Q: What does r²SCAN give for In3Al2AsSb4 (Imm2)?
A: The V/N is 31.4 Å³ per atom.

Q: What does SevenNet-0 (machine-learned potential) give for pyrochlore V2Lu2O7?
A: The V/N is 11.3 Å³ per atom.

Task: estimate the GGA-PBEsol result for Al2Ti2O7 (C2/c).
Answer: V/N 11.8 Å³ per atom

Q: What does r2SCAN+D3(BJ) give for C24H12B2N4S4 (P-1, No. 2)?
A: The V/N is 12.2 Å³ per atom.
Experiment gives C24H12B2N4S4 (P-1) a volume of 12.65 Å³/atom (173 K, diffraction).

Q: What does r2SCAN-L give for Ga3InNSb3 (P3m1, No. 156)?
A: The V/N is 26.2 Å³ per atom.

Task: estimate the r²SCAN result for Ni3Co6NbTi2 (R3m, No. 160) (ε_biax = +1% in the (11-20) plane).
Answer: V/N 11.6 Å³ per atom

Q: What does r2SCAN+rVV10 give for moly disulfide (R-3m, No. 166)?
A: The V/N is 19.6 Å³ per atom.
Experimentally, MoS2 (R3m) has a volume of 17.61 Å³/atom (diffraction).

Q: What does BLYP give for Mg2Au2Ga (Immm) (+1% biaxial strain in the (010) plane) (remark: doubtful: it relaxed to a cell whose proportions differ from the given one's by over 8%)?
A: The V/N is 20.7 Å³ per atom.

Q: What does PET-MAD-S 1.6 (machine-learned potential) give for V2CSb (P63/mmc) (+3% biaxial strain in the (0001) plane)?
A: The V/N is 14.0 Å³ per atom.

Task: estimate the GGA-PBEsol result for NbW2ZrC4 (C2/m, No. 12) (ε_biax = +2.4% in the (001) plane).
Answer: V/N 11.3 Å³ per atom

Q: What does GGA-PBEsol give for Hg3WN4 (I-42m) (+1% uniaxial strain along [001])?
A: The V/N is 15.8 Å³ per atom.

Task: estimate the r²SCAN result for Co3Ga (Fm-3m).
Answer: V/N 11.4 Å³ per atom

Q: What does r2SCAN+D3(BJ) give for GaTlSSe (P3m1, No. 156)?
A: The V/N is 25.7 Å³ per atom.

Q: What does SevenNet-0+D3(BJ) (machine-learned potential) give for carbon diselenide (Pnma, No. 62) (remark: doubtful: it relaxed to a cell whose proportions differ from the given one's by over 8%)?
A: The V/N is 30.1 Å³ per atom.

Q: What does HSE give for MgZr4N5 (Immm) (-1.5% biaxial strain in the (001) plane)?
A: The V/N is 11.4 Å³ per atom.

Q: What does r²SCAN give for AlZn2NS2 (Cmc21, No. 36)?
A: The V/N is 16.1 Å³ per atom.

Task: estimate the MACE-MPA-0+D3(BJ) (machine-learned potential) result for Hg2Mg3SeTe4 (R3m, No. 160) (ε_biax = +1% in the (0001) plane).
Answer: V/N 33.1 Å³ per atom

Q: What does PET-MAD-S 1.6 (machine-learned potential) give for AgBiF4 (Pmn21)?
A: The V/N is 14.2 Å³ per atom.

Q: What does r²SCAN give for FeCrTa2 (P4/mmm, No. 123)?
A: The V/N is 14.5 Å³ per atom.

Task: estimate the SevenNet-l3i5 (machine-learned potential) result for AlCoFe2Sc2 (C2/m, No. 12).
Answer: V/N 14.6 Å³ per atom

Q: What does MS0 give for ordered Mg0.25Hg0.75S (R3m, No. 160)?
A: The V/N is 25.1 Å³ per atom.

Q: What does r²SCAN give for PdCo (Pnma, No. 62)?
A: The V/N is 13.1 Å³ per atom.

Task: estimate the SevenNet-l3i5 (machine-learned potential) result for NiPdSi2 (P4mm, No. 99) (remark: doubtful: it relaxed to a cell whose proportions differ from the given one's by over 8%).
Answer: V/N 12.9 Å³ per atom

Q: What does r2SCAN+D3(BJ) give for C8H8OSe2 (P-1, No. 2) (pressure: 2 GPa)?
A: The V/N is 9.6 Å³ per atom.